At the PBEsol level, rhombohedral ordered Hf<sub>0.4</sub>Ti<sub>0.6</sub>N (R-3m, rhombohedral) shows a cell volume per atom of 10.2 A^3/atom.

According to PBE, cubic tetramanganese nitride (Pm-3m, cubic) (remark: doubtful) has a cell volume per atom of 10.6 A^3/atom. As measured, it has a volume of 11.57 Å³/atom (diffraction).

At the PBEsol level, orthorhombic TaNi<sub>3</sub>Cu<sub>3</sub>Ga (Pmmm, orthorhombic) (at 8 GPa) shows a cell volume per atom of 11.6 A^3/atom.

According to SevenNet-l3i5 (machine-learned potential), monoclinic CoNiGeSi (P2<sub>1</sub>, monoclinic) (-1.6% equibiaxial strain in (001)) has a cell volume per atom of 11.9 A^3/atom.

At the PET-OMat-S (machine-learned potential) level, orthorhombic CuInPI (I2<sub>1</sub>2<sub>1</sub>2<sub>1</sub>, orthorhombic) shows a cell volume per atom of 27.8 A^3/atom.

According to PBE, Zr5Ge3 (P63/mcm) has a cell volume per atom of 20.2 A^3/atom.

According to PBE, orthorhombic MnFePt<sub>2</sub> (Pmmm, orthorhombic) (uniaxial [010] strain of +1.6%) has a cell volume per atom of 14.3 A^3/atom.

According to SevenNet-0 (machine-learned potential), trigonal CrTiHfN<sub>3</sub> (P3m1, trigonal) (+2% equibiaxial strain in (0001)) has a cell volume per atom of 10.4 A^3/atom.

According to PBEsol, trigonal CoCu<sub>5</sub>Sn<sub>6</sub> (P-3m1, trigonal) (uniaxial [1-100] strain of +2%) has a cell volume per atom of 18.0 A^3/atom.

According to r²SCAN, cubic PtFe (Pm-3m, cubic) (remark: not the ground state) has a cell volume per atom of 14.2 A^3/atom. In the lab, PtFe (P4/mmm) shows a volume of 13.70 Å³/atom (diffraction).

At the PBEsol level, BN (F-43m) shows a cell volume per atom of 5.9 A^3/atom. Experiment gives it a volume of 5.91 Å³/atom (diffraction).

At the MS2 level, trigonal NiAl<sub>2</sub> (P-3m1, trigonal) (+0.5% equibiaxial strain in (0001)) shows a cell volume per atom of 13.5 A^3/atom.

According to PBEsol, orthorhombic PtCu<sub>2</sub>Al<sub>3</sub> (Fmm2, orthorhombic) has a cell volume per atom of 14.0 A^3/atom.

At the PBE level, monoclinic Ga<sub>5</sub>AlAs<sub>6</sub> (Cm, monoclinic) (-0.75% equibiaxial strain in (001)) shows a cell volume per atom of 23.6 A^3/atom.

At the PBE level, rhombohedral ScIn<sub>2</sub>AlO<sub>6</sub> (R3, rhombohedral) (uniaxial [0001] strain of +2%) shows a cell volume per atom of 11.8 A^3/atom.

At the revPBE level, K10N3I (P-6m2) (+1.2% uniaxial strain along [0001]) shows a cell volume per atom of 40.0 A^3/atom.

According to MACE-MPA-0 (machine-learned potential), orthorhombic ordered Si<sub>0.5</sub>Ge<sub>0.5</sub>O<sub>2</sub> (Cmmm, orthorhombic) has a cell volume per atom of 8.9 A^3/atom.

At the rev-vdW-DF2 level, tetragonal Rh<sub>2</sub>Au<sub>2</sub>CTe (P4mm, tetragonal) shows a cell volume per atom of 17.7 A^3/atom.

At the PBE+rVV10L level, cubic Y<sub>3</sub>InN<sub>4</sub> (Pm-3m, cubic) shows a cell volume per atom of 14.3 A^3/atom.

According to PBE+rVV10L, rhombohedral PtAu (R-3m, rhombohedral) has a cell volume per atom of 16.5 A^3/atom.

At the PBE level, cubic Si<sub>4</sub>GeC<sub>3</sub> (P-43m, cubic) (uniaxial [111] strain of -1%) shows a cell volume per atom of 12.8 A^3/atom.

At the MS2 level, cubic ordered Ga<sub>0.25</sub>Al<sub>0.75</sub>N (P-43m, cubic) (at 4 GPa) shows a cell volume per atom of 10.4 A^3/atom.

According to rev-vdW-DF2, MoSSe (P63mc) has a cell volume per atom of 19.5 A^3/atom.

At the PBEsol+D3 level, CdI2-type magnesium dibromide shows a cell volume per atom of 25.8 A^3/atom.